Computed values

According to SCAN, Sc₃GaN (Pm3̄m) has a volume per atom of 17 Å^3/atom.
At the PET-OMat-S+D3(BJ) (machine-learned potential) level, KMgCuS₂ (P2/c) (4.5 GPa) shows a volume per atom of 20 Å^3/atom.
According to optB86b-vdW, NbVCo2Sb2 (P-4m2) has a volume per atom of 17 Å^3/atom.
According to r2SCAN+rVV10, SnGeSi₂O₈ (P2/m) has a volume per atom of 9 Å^3/atom.
At the PBEsol level, RbGaH₄ (F4̄3m) (biaxial ε_∥ = +0.5%, (111) plane) shows a volume per atom of 17 Å^3/atom.
At the optB88-vdW level, CaRh₂GaSi (I4mm) (5 GPa) shows a volume per atom of 17 Å^3/atom.
According to PBEsol, PbAs2O6 (P-31m) has a volume per atom of 13 Å^3/atom.
According to PBEsol, InFeF₆ (P1̄) (-1.5% axial strain in the [112̄0] direction) has a volume per atom of 14 Å^3/atom.
At the r²SCAN level, ordered Ga₀.₅Al₀.₅N (R3m) (biaxial ε_∥ = +2.4%, (0001) plane) shows a volume per atom of 11 Å^3/atom.
According to rVV10, GeS (P2₁/m) has a volume per atom of 25 Å^3/atom. When GeS (Pnma) is measured, the volume is 20.48 Å³/atom (diffraction).
At the rSCAN level, Li₇O₂Cl₃ (I4/mmm) shows a volume per atom of 12 Å^3/atom.
According to vdW-DF-cx, Ta₂CrMn₃ (R3̄m) has a volume per atom of 13 Å^3/atom.
According to PET-OMat-S (machine-learned potential), rock-salt SnTe (biaxial ε_∥ = +2%, (111) plane) has a volume per atom of 33 Å^3/atom. When unstrained SnTe (Fm-3m) is measured, the volume is 31.45 Å³/atom (diffraction).
At the r2SCAN+SOC level, L12 TaRh₃ (Pm3̄m) shows a volume per atom of 14 Å^3/atom. Measurements on TaRh3 (Pm-3m) find a volume of 14.38 Å³/atom (diffraction).
According to PBEsol, ordered Mo₀.₅W₀.₅V₄ (P1̄) has a volume per atom of 13 Å^3/atom.
According to PBEsol, chalcopyrite CuGaTe2 (I-42d) (-3% uniaxial strain along [110]) has a volume per atom of 26 Å^3/atom.